| crystal | symmetry | case | theory | remark | result | measured |
|---|---|---|---|---|---|---|
| chalcopyrite GaAlAs2 | - | - | r2SCAN+rVV10 | - | density 4.52 g/cm³; energy above competing phases 4 meV/atom; cohesive energy 3.74 eV/atom | - |
| Ruddlesden-Popper Sr2TiO4 | I4/mmm | - | derived from r2SCAN and from AFQMC on cohesion (with the RPA's size correction) | - | cohesive energy per volume by AFQMC 0.441 eV/Å³ | - |
| cubic cesium strontium chloride | - | - | the RPA on the bulk modulus (on r2SCAN's orbitals) | - | bulk modulus by the RPA 24.6 GPa | - |
| W2As3 | C2/m | (100) surface | r²SCAN | - | surface energy 0.70 J/m2 | - |
| NaAlTe2 | I4/mcm | - | derived from diffusion Monte Carlo on cohesion (with LDA's fixed nodes) and from the RPA on formation and cohesion (on r2SCAN's orbitals) | - | shortfall of the RPA's cohesive energy 0.15 eV per atom | - |
| Fe6CoGe | R3m | - | r²SCAN | - | shear modulus 75 GPa; Young's modulus 196 GPa | - |
| Ga3VO7 | R3m | - | r²SCAN | - | density 4.73 g/cm³; energy above competing phases 22 meV/atom; cohesive energy 5.21 eV/atom | - |
| Fe3Ir5 | Cmmm | - | r²SCAN | - | volume 13.6 Å³/atom | - |
| ZrSnO4 | P2/c | - | r²SCAN | - | net magnetic moment 0.00 μB/atom | - |
| MgCrO4 (magnesium chromate) | Cmcm | - | r²SCAN | - | volume 12.1 Å³/atom | volume 11.78 Å³/atom (diffraction) |
| BeCdGe2As4 | I-4 | - | r2SCAN+rVV10 | - | formation energy -0.15 eV/atom | - |
| La3BiO6 | R-3 | - | r²SCAN | - | formation energy -3.05 eV/atom | - |
| Chevrel-phase YMo6S8 | - | double counting: fixed, kelvin: 600 | PBEsol+DMFT at 600 K with a fixed double counting, paramagnetic | - | paramagnet's gap by DMFT 0.0 eV; mass enhancement by DMFT 1.10; electronic heat capacity coefficient γ by DMFT, per formula unit 15.1 mJ/(mol K²); paramagnet's largest lasting local moment along one axis by DMFT 0.10 μB; largest instantaneous local moment along one axis by DMFT 1.70 μB | YMo6S8 (R-3): band gap 0 eV (a metal, no gap) |
| Y3VO6 | Cmc21 | - | r2SCAN+U | - | density 5.13 g/cm³; energy above competing phases 70 meV/atom | - |
| Y3AlN2 | P63/mmc | (10-10) surface | r²SCAN | - | surface energy 1.08 J/m2 | - |
| KIrSe2 | P-3m1 | - | the RPA on a reaction (on r2SCAN's orbitals) | - | energy to give off solid Se by the RPA 0.70 eV per Se atom | - |
| TaNbTc2 | Fm-3m | - | r²SCAN | - | density 12.20 g/cm³; energy above competing phases 1 meV/atom; cohesive energy 7.23 eV/atom; states at Fermi level 0.28 per eV per atom | - |
| AgSc5S8 | F-43m | - | HSE06 with spin-orbit coupling | - | computed band gap 2.40 eV | - |
| Ca3Fe3(AsO4)4 | P2_1/c | - | r2SCAN+U | - | bulk modulus 63 GPa | - |
| CdI2-type magnesium iodide | - | - | AFQMC on cohesion (against r2SCAN+rVV10) | - | correction by AFQMC to the cohesive energy -0.06 eV per atom | - |
| Tl3OCl | P6_3/mmc | - | HSE06 | - | computed least direct gap 1.99 eV | - |
| BiSe2 (bismuth diselenide) | C2/m | - | HSE06 | - | computed least direct gap 1.22 eV; computed band gap with spin-orbit coupling 0.65 eV | - |
| D022 TaPd3 | I4/mmm | (112) surface | r²SCAN | - | work function 4.89 eV | - |
| LiSnCl3 (lithium tin trichloride) | R3c | - | r2SCAN+rVV10 | - | density 3.17 g/cm³; energy above competing phases 19 meV/atom; cohesive energy 3.37 eV/atom | - |
| Fe2MoAl | Fm-3m | - | PBEsol+DMFT at 600 K with a fixed double counting | - | magnetic ions' share of the states at the poorer edge of the gap by DMFT, taken as 0 if there is no gap or a wide band sets it 0.00 %; mean lasting moment of the Fe atoms by DMFT 0.74 μB | - |
| CrOF | Pmn2_1 | - | r2SCAN+U+rVV10 | - | largest atomic moment 2.31 μB; magnetisation 0.00 T; lead of parallel spins over the best other order -10 meV per magnetic atom | - |
| AgGaSnSe4 | I-4 | - | the RPA on the bulk modulus (on r2SCAN's orbitals) | - | bulk modulus by the RPA 33.5 GPa | - |
| Na2AlBO4 | I-4 | - | r²SCAN | - | volume 10.3 Å³/atom | - |
| Ga2GeSe | I-42d | - | AFQMC on cohesion (with the RPA's size correction) | - | cohesive energy by AFQMC 3.48 eV per atom; share of the cohesive energy that comes from correlation 45 % | - |
| TlCuMnS2 | I-4m2 | (001) surface | r²SCAN | - | surface energy 0.20 J/m2 | - |
| triclinic Mn4Al11 | - | - | PBEsol | the magnetic order is undecided | largest atomic moment 0.75 μB; magnetisation 0.00 T; size of the spin polarisation at Fermi level 0.00 %; lead of parallel spins over the best other order -1 meV per magnetic atom | - |
| Al2SiTe | I-42d | - | G0W0@r2SCAN, before the exciton | - | computed band gap by G0W0, before the exciton 1.85 eV | - |